crystal  symmetry  case  functional  result  expt.
TiZrPTe₂  -  2D sheet  r²SCAN  calculated band gap 0.0 eV  -
In2AlP3  P3m1  -1% biaxial strain in the (11-20) plane  GFN1-xTB (tight binding)  energy relative to the unstrained cell 1.772 meV/atom; mean in-plane stress, positive in tension -1.151 GPa  -
ε-TaN  #189  biaxial ε∥ = -1.5%, (101̄0) plane  r²SCAN  volume 11 Å³ per atom  unstrained TaN (P-62m): volume 11.34 Å³/atom (diffraction)
ZnFeSe₂  #115  +1% strain applied along the [001] axis  rev-vdW-DF2  largest spin moment on one atom 2.833 μB; energy relative to the unstrained cell 0.119 meV/atom; uniaxial stress, positive in tension 0.216 GPa  -
HfTiN2  P-6m2  -  SevenNet-l3i5 (machine-learned potential)  elastic constant C44 92.46 GPa; Poisson's ratio (Hill average) 0.300; longitudinal speed of sound in a polycrystal 6.708 km/s; transverse speed of sound in a polycrystal 3.585 km/s; elastic Debye temperature 542.2 K  -
CrCS  #31  -1.5% strain applied along the [001] axis  GGA-PBEsol  lattice constant a 2.897 Å; lattice constant b 5.269 Å; lattice constant c 4.208 Å; density 4.967 g/cm³; mean distance to the nearest neighbour 1.796 Å; shortest distance from S to its first shell of neighbours 1.711 Å  -
LaYAl₂O₆  #155  -1% strain applied along the [0001] axis  GGA-PBEsol  calculated band gap 4.4 eV  -
ZrC  #187  -  RPBE  calculated band gap 0.0 eV  -